{"compound": "Hf2S3Te", "space_group": "P3m1", "method": "optB86b-vdW", "mean density of states in a window of roughly ±0.2 eV centred on E_F [states/eV per atom]": 0.208}
{"compound": "trigonal LaAlPAs", "space_group": "P3m1", "system": "using the InAlPAs cell parameters", "method": "PBEsol", "remark": "without LO-TO splitting", "maximum zone-center phonon frequency (no LO-TO splitting) [1/cm]": 423}
{"compound": "hexagonal Fe3SSe2", "space_group": "P-6m2", "system": "-0.8% axial strain in the [1-100] direction", "method": "PBE", "magnetic moment per atom [μ_B/atom]": 1.1}
{"compound": "cubic Li8S3O", "space_group": "Pm-3m", "method": "RPBE", "V/N [Å³ per atom]": 14}
{"compound": "monoclinic Pt2GeSi", "space_group": "P21/m", "method": "r2SCAN", "remark": "doubtful: it includes the strain energy of another functional's geometry", "formation energy from the elements [eV atom⁻¹]": -0.6}
{"compound": "trigonal HgZnSe2", "space_group": "P3m1", "method": "PBEsol", "remark": "without LO-TO splitting", "maximum zone-center phonon frequency (no LO-TO splitting) [1/cm]": 207}
{"compound": "beta-lead dioxide", "system": "+1.6% axial strain in the [110] direction", "method": "WC", "E_strain [meV/atom]": 2.007, "uniaxial stress (tension positive) [GPa]": 2.702}
{"compound": "RuBr3 (ruthenium(III) bromide)", "system": "two-dimensional structure", "method": "HSEsol", "ionisation energy [eV]": 6.5}
{"compound": "10H-zinc sulfide", "system": "-3% axial strain in the [1-100] direction", "observed": "unstrained ZnS (F-43m): electron mass 0.2 m_e (infrared cyclotron resonance in pulsed fields)", "method": "PBE", "electron band mass [m₀]": 0.18}
{"compound": "hexagonal ScIn2P2As", "space_group": "P-6m2", "system": "at p = 4.5 GPa", "method": "PBE+D3(BJ)", "lattice constant a [Å]": 4.350, "c lattice constant [Å]": 8.907, "theoretical density [g cm⁻³]": 4.680, "average nearest-neighbor distance [Å]": 2.512, "minimum distance from P to its nearest neighbors [Å]": 2.512, "longest P–neighbour distance in the first coordination sphere [Å]": 2.731}
{"compound": "orthorhombic Ba3ZrTi2O9", "space_group": "Pmm2", "system": "shear strain of +2.25% between the [100] and [010] directions", "method": "PW91", "remark": "doubtful: the cell may not be fully relaxed", "theoretical band gap [eV]": 2.1}
{"compound": "tetragonal Ag4FCl3", "space_group": "P4/mmm", "system": "(110) plane strained biaxially by +1%", "method": "GFN1-xTB (tight binding)", "theoretical band gap [eV]": 1.6}
{"compound": "Pb2ZrSnO6", "space_group": "I4mm", "method": "PBEsol", "formation energy from the elements [eV atom⁻¹]": -2.0}
{"compound": "D022 niobium trialuminide", "method": "MACE-MPA-0 (machine-learned potential)", "formation energy from the elements [eV atom⁻¹]": -0.4}
{"compound": "monoclinic Ag3NbO4", "space_group": "C2/c", "method": "PBE", "theoretical density [g cm⁻³]": 6.136, "average nearest-neighbor distance [Å]": 1.983, "lattice constant a [Å]": 10.63, "unit-cell edge length b [Å]": 5.105, "c lattice constant [Å]": 10.78, "interaxial angle β in the conventional cell [degrees]": 117.3}
{"compound": "CdMnPI", "space_group": "Cm", "system": "-2% biaxial strain in the (001) plane", "method": "optB86b-vdW", "theoretical band gap [eV]": 0.0}
{"compound": "tetragonal Cd2ZnS3", "space_group": "I-4m2", "system": "+3% axial strain in the [100] direction", "method": "MACE-MPA-0 (machine-learned potential)", "E_strain [meV/atom]": 3.622, "uniaxial stress (tension positive) [GPa]": 1.574}
{"compound": "hexagonal WMo3N4", "space_group": "P63mc", "system": "(0001) plane strained biaxially by -2%", "method": "r2SCAN", "mean density of states in a window of roughly ±0.4 eV centred on E_F [states/eV per atom]": 0.384, "direction-averaged in-plane stress σ_ip (positive for tension) [GPa]": -13.49}
{"compound": "trigonal Ga2AlN3", "space_group": "P3m1", "system": "+1.6% axial strain in the [0001] direction", "method": "LDA", "V/N [Å³ per atom]": 11}
{"compound": "rhombohedral Cd2SeTe", "space_group": "R3m", "system": "(0001) plane strained biaxially by -2%", "method": "revPBE+D3(BJ)", "remark": "without LO-TO splitting", "maximum zone-center phonon frequency (no LO-TO splitting) [1/cm]": 188}
{"compound": "monoclinic Nb4Co7Cu", "space_group": "P2/m", "system": "+1% axial strain in the [001] direction", "method": "PBEsol", "mean density of states in a window of roughly ±0.4 eV centred on E_F [states/eV per atom]": 1.459, "E_strain [meV/atom]": 1.093, "uniaxial stress (tension positive) [GPa]": 2.602}
{"compound": "orthorhombic InAlSb2", "space_group": "Amm2", "method": "PBE", "mean density of states in a window of roughly ±0.2 eV centred on E_F [states/eV per atom]": 0.458, "mean Fermi speed [10⁵ m/s]": 7.199}
{"compound": "orthorhombic Cs2PtH3F3", "space_group": "Fmm2", "method": "LDA", "remark": "doubtful: it includes the strain energy of another functional's geometry", "formation energy from the elements [eV atom⁻¹]": -1.5}
{"compound": "GeSi2N4", "space_group": "P21/m", "method": "optB88-vdW", "V/N [Å³ per atom]": 11}